First-principles data

With GAM, we obtain for TiIr (space group Cmmm, #65) (under biaxial strain of -1.5% in the (001) plane) (remark: without LO-TO splitting) a top optical phonon of 326 cm-1.
Calculations on cadmium oxide (space group Fm-3m, #225) (under biaxial strain of -1.2% in the (001) plane) with DFT-HSE06 (remark: without LO-TO splitting) yield a top optical phonon of 282 cm-1. Experimentally, unstrained CdO (rocksalt, Fm-3m) has a highest zone-centre phonon of 262 cm⁻¹ (infrared measurements).
With WC, we obtain for Au2AgZn (space group Fm-3m, #225) (P = 16 GPa) (remark: without LO-TO splitting) a top optical phonon of 200 cm-1.
With DFT-HSE06, we obtain for TaRhNi (space group P63/mmc) (remark: without LO-TO splitting) a top optical phonon of 276 cm-1.
Calculations on CaCu5-type SrPt5 (+2.4% biaxial strain parallel to (10-10), zero out-of-plane strain) with DFT-PBEsol (remark: without LO-TO splitting) yield a top optical phonon of 195 cm-1.
With DFT-r2SCAN, we obtain for strontium zinc oxide (space group R-3m, #166) (P = 3 GPa) (remark: without LO-TO splitting) a top optical phonon of 790 cm-1.
With DFT-r2SCAN, we obtain for La2CN2O2 (space group P-3m1, #164) (remark: without LO-TO splitting) a top optical phonon of 2096 cm-1.
With DFT-r2SCAN, we obtain for La4Au3Li (space group P4/mmm, #123) (remark: without LO-TO splitting) a top optical phonon of 278 cm-1.
Calculations on Ru4Al3In9 (space group P1) (+2.4% biaxial strain in the (001) plane, other dimensions held) with DFT-PBEsol (remark: without LO-TO splitting) yield a top optical phonon of 323 cm-1.
With DFT-PBEsol, we obtain for lithium aluminum selenide (space group I4/mcm, #140) (remark: without LO-TO splitting) a top optical phonon of 403 cm-1.
Calculations on GaAl2B2N5 (space group Cm, #8) (sheared by +5.4% between the [001] and [010] axes) with DFT-HSE06 (remark: without LO-TO splitting) yield a top optical phonon of 1034 cm-1.
Calculations on MnIr2Ga (space group Fm-3m, #225) with rev-vdW-DF2 (remark: without LO-TO splitting) yield a top optical phonon of 242 cm-1.
Calculations on AuGeAs2 (space group C2/m) (at 20 GPa) with PET-OMAD-S (machine-learned potential) (remark: doubtful: it relaxed to a cell whose proportions differ from the given one's by over 8%; without LO-TO splitting) yield a top optical phonon of 256 cm-1.
Calculations on Cs2KRbPt2C4 (space group Cm, #8) (under biaxial strain of -2% in the (010) plane) with DFT-r2SCAN (remark: without LO-TO splitting) yield a top optical phonon of 1908 cm-1.
Calculations on NiAu (space group P4/nmm, #129) with DFT-PBEsol (remark: without LO-TO splitting) yield a top optical phonon of 241 cm-1.
Calculations on InGaBi2 (space group P3m1, #156) with DFT-r2SCAN (remark: without LO-TO splitting) yield a top optical phonon of 181 cm-1.
Calculations on Ta2CoIr3 (space group R-3m, #166) with DFT-PBEsol (remark: without LO-TO splitting) yield a top optical phonon of 342 cm-1.
With DFT-PBEsol, we obtain for ZrPt5Sb (space group P4/mmm, #123) (remark: without LO-TO splitting) a top optical phonon of 216 cm-1.
With DFT-r2SCAN, we obtain for InGaAl2N4 (space group I-42m, #121) (under biaxial strain of +2.4% in the (001) plane) (remark: without LO-TO splitting) a top optical phonon of 664 cm-1.
With DFT-HSE06, we obtain for SrPtGe3 (space group I4mm) (at 5 GPa) (remark: without LO-TO splitting) a top optical phonon of 246 cm-1.
With DFT-PBEsol, we obtain for V6Mo3ZnRu2 (space group Immm, #71) (remark: without LO-TO splitting) a top optical phonon of 311 cm-1.
With DFT-PBEsol, we obtain for CuGa2AsS2 (space group I-4m2) (+2% uniaxial strain along [100], other dimensions held) (remark: without LO-TO splitting) a top optical phonon of 335 cm-1.
Calculations on Hf2Bi (space group I4/mmm, #139) with DFT-PBEsol (remark: without LO-TO splitting) yield a top optical phonon of 175 cm-1.
With DFT-r2SCAN, we obtain for Na4Se3S (space group P3m1, #156) (remark: without LO-TO splitting) a top optical phonon of 349 cm-1.